barium stannate (C2/m)
functional: rVV10
computed band gap Eg: 1.80 eV
measured: BaSnO3 (perovskite, Pm-3m): band gap 3.0 eV (approximate)

Na2CaCl4 (Cmmm)
functional: WC
harmonic average of the effective mass of holes over crystal directions: 2.464 m₀

AgGa2LiTe4 (I-4), under uniaxial strain of +3.6% in the [110] direction
functional: HSE
average volume per atom: 30.8 Å³ per atom

CoIrV (P63/mmc)
functional: r²SCAN
remark: without LO-TO splitting
ω_max(Γ): 299 cm-1

hcp iridium
functional: GGA-PBEsol
average volume per atom: 14.1 Å³ per atom
measured: Ir (Fm-3m): volume 14.15 Å³/atom (diffraction)

Al5MoTi2 (I4/mmm)
functional: PET-OMAD-S (machine-learned potential)
average volume per atom: 15.2 Å³ per atom

phosphorus (Amm2), -1% (001) biaxial strain
functional: r2SCAN+D3(BJ)
elastic strain energy: 1.669 meV atom⁻¹
mean biaxial stress (tension positive): -1.238 GPa

Cd6HgSe3Te4 (R3m)
functional: MACE-MPA-0 (machine-learned potential)
Hill-averaged shear modulus GH: 12.75 GPa
modulus of elasticity (Hill average): 34.21 GPa
elastic stiffness c11: 57.20 GPa
elastic stiffness c12: 27.23 GPa
elastic stiffness c13: 23.10 GPa
elastic stiffness c33: 63.48 GPa

Ca3InO (Pm-3m)
functional: GGA-PBEsol
remark: doubtful
electronic mean free path at T = 300 K: 3.423 nm

Cu2PbTe3 (Imm2), fixed Cu2SnTe3 cell
functional: GGA-PBEsol
softest optical mode frequency at q = 0 (negative if unstable): 29.66 cm-1

Na2PS4Tl (I-42m)
functional: r2SCAN+SOC
remark: doubtful
electron effective mass m*: 0.73 m₀

BiRbSe2 (R-3m)
functional: GGA-PBEsol
computed lowest direct bandgap: 1.426 eV

F3Li2Na (Immm)
functional: AM05
softest optical mode frequency at q = 0 (negative if unstable): 35.92 cm-1

AlAuCuZn (P4mm)
functional: HSE
remark: doubtful: it includes the strain energy of another functional's geometry
formation energy: -0.23 eV atom⁻¹

ordered Sc0.625Al0.375N (Immm)
functional: GGA-PBEsol
softest optical mode frequency at q = 0 (negative if unstable): 122.8 cm-1

N2Zr3 (R-3m), +2.4% axial strain along [1-100] at fixed cross-section
functional: r²SCAN
softest optical mode frequency at q = 0 (negative if unstable): 101.1 cm-1

Hg2S4Se3Zn5 (R3m)
functional: PET-OMAD-S (machine-learned potential)
remark: without LO-TO splitting
ω_max(Γ): 323 cm-1

lithium potassium tungstate (I-4)
functional: HSE
computed lowest direct bandgap: 6.655 eV

Fe3Mn2Pt (Cmmm)
functional: GGA-PBEsol
remark: doubtful
softest optical mode frequency at q = 0 (negative if unstable): 145.8 cm-1

CHf2N2Zr (P3m1)
functional: GGA-PBEsol
formation energy: -1.62 eV atom⁻¹

wolframite-type nickel molybdate, under uniaxial strain of +2.4% in the [100] direction
functional: GGA-PBEsol
remark: not the ground state
maximum spin magnetic moment on a single atom: 1.485 μ_B
elastic strain energy: 2.707 meV atom⁻¹
uniaxial tensile stress (negative in compression): 3.572 GPa
measured: unstrained NiMoO4 (C2/m): ordered moment 1.62 μB (for Ni, 1.5 K, neutron powder diffraction)

AgLiO4Rb2Th (Cm)
functional: SG4
remark: doubtful
harmonic average of the effective mass of holes over crystal directions: 3.047 m₀

HfTe (P-6m2), P = 2 GPa
functional: TM
density of electronic states g(E) within roughly 0.2 eV on either side of the Fermi level: 0.114 states/eV per atom

ordered GaP0.6As0.4 (Cm), P = 3 GPa
functional: DD-r2SCANH+SOC
computed band gap Eg: 1.99 eV
measured: GaP0.6As0.4 (alloy, F-43m) at ambient pressure: band gap 2.1 eV (300 K)

sodium hydrogen selenide (P21/m)
functional: LDA
compression modulus: 24 GPa

TiVMoPt (F-43m)
functional: r²SCAN
λep: 0.587
electronic mean free path at T = 300 K: 2.244 nm

GaMgSe2Te2Tl (C2), applied [001]–[010] shear of +4.5%
functional: GGA-PBEsol
softest optical mode frequency at q = 0 (negative if unstable): 46.97 cm-1

AuPt3 (P-6m2)
functional: r²SCAN
average volume per atom: 15.9 Å³ per atom

ordered InP0.25As0.75 (P3m1)
functional: GGA-PBEsol
computed band gap Eg: 0.00 eV

HgIn2SeTe3 (Cm)
functional: GGA-PBEsol
electron effective mass m*: 0.07 m₀

MnMo3 (Cmmm)
functional: r2SCAN+SOC
density of electronic states g(E) within roughly 0.2 eV on either side of the Fermi level: 0.801 states/eV per atom
maximum spin magnetic moment on a single atom: 3.198 μ_B
maximum absolute local orbital moment: 0.016 μ_B

NbPd4Ti (Pmmm)
functional: HSE
density of electronic states g(E) within roughly 0.2 eV on either side of the Fermi level: 0.544 states/eV per atom